{"compound": "Sc2Ru2Al", "space_group": "Immm", "system": "+1.6% biaxial strain in the (001) plane, other dimensions held", "method": "r2SCAN", "mean nearest-neighbour distance [Å]": 2.634, "shortest Al–X distance (X in the first shell) [Å]": 2.583, "distance from Al to its farthest first-shell neighbor [Å]": 2.583}
{"compound": "HfO8Zn6", "space_group": "Fm-3m", "method": "PBEsol", "remark": "doubtful", "average ε∞": 5.082, "polarization-averaged long-wavelength refractive index": 2.254}
{"compound": "nickel metasilicate", "space_group": "R-3", "system": "-2.25% uniaxial strain along [0001]", "method": "PBEsol", "calculated band gap Eg [eV]": 1.00}
{"compound": "AgRhS2", "space_group": "R3m", "method": "SOGGA", "lowest zone-centre optic mode frequency (negative when imaginary) [1/cm]": 29.26}
{"compound": "alpha-zinc diphosphide", "system": "+1% biaxial strain in the (001) plane", "method": "HISS", "calculated min. direct gap [eV]": 2.497, "experiment": "unstrained ZnP2 (P43212): smallest direct gap 2.46 eV (at an unstated temperature)"}
{"compound": "Ag2Au3", "space_group": "C2/m", "system": "-2.4% biaxial strain in the (001) plane", "method": "HSE06", "volume [Å³/atom]": 17.3}
{"compound": "AsBi3Sn2Zn2", "space_group": "C2", "method": "r2SCAN+D3(BJ)+SOC", "volume [Å³/atom]": 31.7}
{"compound": "AgIn2PSe2", "space_group": "I-4m2", "method": "LDA", "stiffness matrix element C44 [GPa]": 21.88, "Hill-averaged Poisson ratio": 0.375, "longitudinal sound speed in the polycrystalline material [km s⁻¹]": 3.995, "vt (polycrystal) [km s⁻¹]": 1.787, "θD from the mean sound velocity [K]": 202.0}
{"compound": "MgS4SnTl2", "space_group": "I-42m", "method": "PET-OMAD-S (machine-learned potential)", "volume [Å³/atom]": 24.3}
{"compound": "CuScSe2", "space_group": "P-421m", "method": "HSE06", "stiffness matrix element C13 [GPa]": 54.89, "stiffness matrix element C33 [GPa]": 97.35, "stiffness matrix element C44 [GPa]": 42.13, "Hill-averaged Poisson ratio": 0.280, "longitudinal sound speed in the polycrystalline material [km s⁻¹]": 4.692, "vt (polycrystal) [km s⁻¹]": 2.595}
{"compound": "Au2Ti3W3", "space_group": "R32", "method": "PET-MAD-S 1.6 (machine-learned potential)", "remark": "without LO-TO splitting", "ω_max(Γ) [1/cm]": 315}
{"compound": "La2PtSe", "space_group": "R-3m", "method": "HSE06", "bulk modulus [GPa]": 67}
{"compound": "ordered Sr0.5Ca0.5F", "space_group": "R-3m", "method": "HSE06", "lowest zone-centre optic mode frequency (negative when imaginary) [1/cm]": 115.3}
{"compound": "Mo2Zn", "space_group": "P-3m1", "system": "on the lattice of Mo2Al", "method": "HSE03", "density of electronic states g(E) within roughly 0.2 eV on either side of the Fermi level [states/eV per atom]": 0.266, "mean Fermi speed [10⁵ m/s]": 6.498}
{"compound": "BaP2Ta", "space_group": "R-3m", "method": "LDA", "formation energy per atom [eV atom⁻¹]": -0.83}
{"compound": "AuK5Sb2", "space_group": "R-3m", "method": "MACE-MPA-0+D3(BJ) (machine-learned potential)", "volume [Å³/atom]": 34.7}
{"compound": "Ga3In2S2", "space_group": "R-3m", "method": "HSE06", "remark": "doubtful: it includes the strain energy of another functional's geometry", "formation energy per atom [eV atom⁻¹]": 0.00}
{"compound": "F4O2OsRb2", "space_group": "C2/m", "system": "+0.75% shear strain between [010] and [100]", "method": "r2SCAN-L", "calculated min. direct gap [eV]": 1.432}
{"compound": "AgCd2Sc", "space_group": "Fm-3m", "system": "+0.8% biaxial strain in the (111) plane", "method": "HSEsol", "remark": "without LO-TO splitting", "ω_max(Γ) [1/cm]": 219}
{"compound": "Pt2S5SeZr", "space_group": "P3m1", "method": "HSE06+D3(BJ)", "bulk modulus [GPa]": 57}
{"compound": "C4Ge2Si5Ta", "space_group": "P3m1", "method": "SevenNet-0 (machine-learned potential)", "volume [Å³/atom]": 13.9}
{"compound": "BIn3P4", "space_group": "P-4m2", "method": "PBEsol", "lowest zone-centre optic mode frequency (negative when imaginary) [1/cm]": 47.23}
{"compound": "GaAl2B2As5", "space_group": "R3m", "method": "PBEsol", "CBM effective mass [m_e]": 0.11}
{"compound": "BaInNi", "space_group": "P63/mmc", "method": "r2SCAN", "volume [Å³/atom]": 28.9}
{"compound": "Au3Sn2Pb", "space_group": "R32", "method": "r2SCAN+rVV10", "volume [Å³/atom]": 23.4}
{"compound": "LiNbO3-type magnesium titanium trioxide", "space_group": "R3c", "system": "+2% uniaxial strain along [11-20]", "method": "HSE06", "calculated min. direct gap [eV]": 5.275, "experiment": "unstrained MgTiO3 (R-3): band gap 3.7 eV (298 K)"}
{"compound": "AlCuPdRh", "space_group": "F-43m", "method": "r2SCAN", "formation energy per atom [eV atom⁻¹]": -0.64}
{"compound": "ordered Cs0.6Li0.4I", "space_group": "Imm2", "method": "MACE-MPA-0 (machine-learned potential)", "volume [Å³/atom]": 44.3}
{"compound": "Mg2SCl2", "space_group": "P-3m1", "method": "vdW-DF3-opt2", "volume [Å³/atom]": 20.3}
{"compound": "Hg6S5Te", "space_group": "P3m1", "method": "PBEsol", "stiffness matrix element C44 [GPa]": 11.55, "Hill-averaged Poisson ratio": 0.381, "longitudinal sound speed in the polycrystalline material [km s⁻¹]": 3.102, "vt (polycrystal) [km s⁻¹]": 1.359, "θD from the mean sound velocity [K]": 152.7}
{"compound": "CuZn2Ga", "space_group": "P63/mmc", "method": "PBEsol", "formation energy per atom [eV atom⁻¹]": -0.02}
{"compound": "Sr2Bi3", "space_group": "Immm", "system": "on the lattice of Ba2Bi3", "method": "r2SCAN", "lowest zone-centre optic mode frequency (negative when imaginary) [1/cm]": 45.82}